{"formula": "monoclinic Ca2Sc2O5", "sg": "C2/m", "xc": "DFT (PBEsol)", "volume per atom [Å³ per atom]": 12.7}
{"formula": "hexagonal SrNi2In3", "sg": "P6/mmm", "xc": "PET-OMat-S (machine-learned potential)", "volume per atom [Å³ per atom]": 21.6}
{"formula": "tetragonal WPd4", "sg": "I4/mmm", "xc": "MACE-MPA-0 (machine-learned potential)", "volume per atom [Å³ per atom]": 15.4}
{"formula": "hexagonal Sc3CuGa5", "sg": "P-62m", "xc": "HISS+SOC", "volume per atom [Å³ per atom]": 17.0}
{"formula": "hexagonal TaNi5", "sg": "P-62m", "case": "-1.5% [0001] uniaxial strain", "xc": "OFR2", "volume per atom [Å³ per atom]": 11.3}
{"formula": "ZrSn6", "sg": "Fm-3m", "xc": "MACE-MPA-0 (machine-learned potential)", "volume per atom [Å³ per atom]": 27.3}
{"formula": "rhombohedral Sr2BiSbO6", "sg": "R-3", "case": "at 2 gigapascals", "xc": "DFT (PBEsol)", "volume per atom [Å³ per atom]": 14.5}
{"formula": "Ta2VCo2Ni", "sg": "C2/m", "xc": "DFT (r2SCAN)", "volume per atom [Å³ per atom]": 13.0}
{"formula": "orthorhombic Cs2HgBr", "sg": "Cmcm", "xc": "HISS", "volume per atom [Å³ per atom]": 52.0}
{"formula": "tetragonal SrCuPtGa2", "sg": "I-4m2", "xc": "r2SCAN+SOC", "volume per atom [Å³ per atom]": 19.5}
{"formula": "rhombohedral ScHfN2", "sg": "R-3m", "xc": "DFT-LDA", "volume per atom [Å³ per atom]": 11.0}
{"formula": "tetragonal Ni2PtPd", "sg": "P4/mmm", "xc": "DFT (PBEsol)", "volume per atom [Å³ per atom]": 12.7}
{"formula": "TiSeHI", "sg": "R3m", "xc": "PET-OMat-S+D3(BJ) (machine-learned potential)", "volume per atom [Å³ per atom]": 17.8}
{"formula": "2H-SiC", "sg": "P6_3mc", "case": "+1.2% [1-100] uniaxial strain", "xc": "DFT (r2SCAN)", "volume per atom [Å³ per atom]": 10.4, "measured": "unstrained SiC (P63mc): volume 10.34 Å³/atom (diffraction)"}
{"formula": "BaSrPtGe", "sg": "R3m", "xc": "DFT (PBEsol)", "volume per atom [Å³ per atom]": 34.9}
{"formula": "tetragonal MnPdNi2", "sg": "P4/mmm", "xc": "hybrid DFT (HSE06)", "remark": "doubtful: it relaxed to a cell whose proportions differ from the given one's by over 8%", "volume per atom [Å³ per atom]": 13.3}
{"formula": "monoclinic Cs2Zn2SnTe4", "sg": "C2/m", "xc": "hybrid DFT (HSE06)", "volume per atom [Å³ per atom]": 36.6}
{"formula": "monoclinic GaAl3N3P", "sg": "Cm", "case": "(010) plane strained biaxially by +1.5%", "xc": "hybrid DFT (HSE06)", "volume per atom [Å³ per atom]": 13.1}
{"formula": "InSi5", "sg": "P4/mmm", "xc": "hybrid DFT (HSE06)", "volume per atom [Å³ per atom]": 16.7}
{"formula": "fcc Ru", "xc": "DFT (r2SCAN)", "volume per atom [Å³ per atom]": 13.6, "measured": "Ru (P63/mmc): volume 13.57 Å³/atom (diffraction)"}
{"formula": "CaB2HfO6", "sg": "R-3c", "case": "-1.2% biaxial strain in the (0001) plane", "xc": "DFT (r2SCAN)", "volume per atom [Å³ per atom]": 11.2}
{"formula": "In2Ga3P3Se3", "sg": "Pmm2", "xc": "DFT (PBEsol)", "volume per atom [Å³ per atom]": 23.8}
{"formula": "Zr3TiPd2", "sg": "Amm2", "xc": "hybrid DFT (HSE06)", "volume per atom [Å³ per atom]": 19.0}
{"formula": "tetragonal Sr2As", "sg": "I4/mmm", "xc": "DFT (r2SCAN)", "volume per atom [Å³ per atom]": 32.9}
{"formula": "Si2CGe", "sg": "I-42d", "case": "-0.75% biaxial strain in the (001) plane", "xc": "GFN1-xTB (tight binding)", "volume per atom [Å³ per atom]": 16.0}
{"formula": "Sr2SnGaSi", "sg": "Pm", "xc": "PET-MAD-S 1.6 (machine-learned potential)", "volume per atom [Å³ per atom]": 27.6}
{"formula": "CaPdAl6", "sg": "P4/mmm", "case": "-1.6% biaxial strain in the (001) plane", "xc": "vdW-DF-cx", "volume per atom [Å³ per atom]": 19.0}
{"formula": "tetragonal Ba2ZrTiN4", "sg": "P4mm", "case": "(001) plane strained biaxially by -1.2%", "xc": "MACE-MPA-0 (machine-learned potential)", "volume per atom [Å³ per atom]": 17.4}
{"formula": "hexagonal LaYO3", "sg": "P-6m2", "xc": "r2SCAN+D3(BJ)", "volume per atom [Å³ per atom]": 20.5}
{"formula": "orthorhombic CuInAl2Ga2O8", "sg": "Imm2", "xc": "DFT (r2SCAN)", "volume per atom [Å³ per atom]": 10.4}
{"formula": "cubic K2Te", "sg": "Fm-3m", "case": "+1.5% [001] uniaxial strain", "xc": "PET-MAD-S 1.6 (machine-learned potential)", "volume per atom [Å³ per atom]": 45.5, "measured": "unstrained K2Te (Fm-3m): volume 46.50 Å³/atom (diffraction)"}
{"formula": "Zr2Pt2S2Te5Se", "sg": "Cm", "xc": "hybrid DFT (HSE06)", "volume per atom [Å³ per atom]": 27.1}